Calculated properties

With HISS, we obtain for orthorhombic Sc2S3 [Fddd, No. 70] a calculated max. energy gap near E_F of 2.471 eV and a calculated energy gap between occupied and unoccupied states of 2.471 eV. Measurements on it find an optical gap of 2.53 eV (at an unstated temperature, by diffuse reflectance, on a powder).